Computed values

r2SCAN run on Pb2CoSbO6 in Fm-3m finished: density of states within about 0.2 eV of the Fermi level = 0.516 states/eV per atom, spin polarisation near the Fermi level = -99.96 %, largest spin moment on one atom = 3.014 μB
TM run on Au2InSn in P4/mmm, constrained to the Au2AgSn lattice finished: density of states within about 0.2 eV of the Fermi level = 0.402 states/eV per atom
PBEsol run on FeAg2Al3Ga3 in P-62m finished: formation energy = -0.07 eV/atom
WC run on BaTiS3 in Pm-3m finished: theoretical band gap = 0.00 eV [observed: BaTiS3 (quasi-1D hexagonal, P63cm): band gap = 0.35 eV (polarised infrared transmission)]
PBEsol run on Sc5Co4Ge in P4/mmm finished: formation energy = -0.43 eV/atom
PBEsol run on ordered Mg0.5Hg0.5SnP2 in I-4 (remark: without LO-TO splitting) finished: highest zone-center phonon = 363 cm-1
PET-OMAD-S (machine-learned potential) run on HfZrTiRuN4 in P2/m, biaxially strained by +3% in the (001) plane finished: energy relative to the unstrained cell = 21.65 meV/atom, mean in-plane stress, positive in tension = 9.879 GPa
SevenNet-l3i5 (machine-learned potential) run on NbRuCo in P63/mmc (remark: without LO-TO splitting) finished: highest zone-center phonon = 226 cm-1